Simulation summary

Formula	Space group	Case	Method	Remark	Result	measured
TiCoIrBe	F-43m	-	DFT (r2SCAN)	-	magnetic moment 0.0 μB/atom	-
SrBiO2I	Cmcm	temperature: 300	self-consistent phonons (a learned potential corrected by r2SCAN, on DFT's structure as the potential relaxed it when warm)	-	lowest static frequency in the superlattice at 300 K by SCPH in a potential corrected to r2SCAN 16 cm⁻¹; static frequency of the softest mode that doubles the cell at 300 K by SCPH in a potential corrected to r2SCAN 26 cm⁻¹; static frequency of the lowest optical mode at Γ at 300 K by SCPH in a potential corrected to r2SCAN 52 cm⁻¹; static frequency of the lowest optical mode at Γ, if it's polar, at 300 K by SCPH in a potential corrected to r2SCAN 52 cm⁻¹; anharmonicity σ at 300 K by SCPH in a potential corrected to r2SCAN 0.24; vibrational free energy at 300 K by SCPH in a potential corrected to r2SCAN -18.1 meV per atom	-
Ca2AlGe2	P4/mbm	-	DFT-PBEsol	-	logarithmic mean energy of the phonons that couple 12.3 meV; London penetration depth without defects 75 nm; coherence length without defects 51 nm; spread of the superconducting gap over the Fermi surface 55 %; product of λ and the phonons' mean square energy 200 meV²	-
BiBr	C2/m	-	r2SCAN+rVV10	-	density-of-states mass of the electrons 0.52 mₑ; electron mass in the lightest direction 0.13 mₑ; electron mass in the heaviest direction 2.90 mₑ; electrons' distance to the next band at their edge 0.59 eV; density-of-states mass of the holes 0.62 mₑ; hole mass in the lightest direction 0.33 mₑ	-
CaMgSi	Pnma	-	DFT-PBEsol	-	volume 22 Å³/atom	volume = 22.93 Å³/atom (296 K, diffraction)
W3P2Se6F6	P321	gap: HSE06, wavelength: 589, thickness: 500	r2SCAN with spin-orbit coupling, by independent particles and with the shift to HSE06's gap	rough	absorption coefficient at 589 nm with spin-orbit coupling 7.72 per μm	-
rutile TiO2	-	gap: HSE06, wavelength: 589, thickness: 500	r2SCAN+rVV10 with independent particles and HSE06's gap, at long wavelengths	-	long-wave refractive index by independent particles 2.45; long-wave birefringence by independent particles 0.178	refractive index = 2.9 (rutile, larger of the two principal indices), size of the birefringence = 0.287 (rutile, visible)
BaV2O6	C2/m	-	r2SCAN+rVV10	without LO-TO splitting	highest zone-center phonon 946 cm-1	-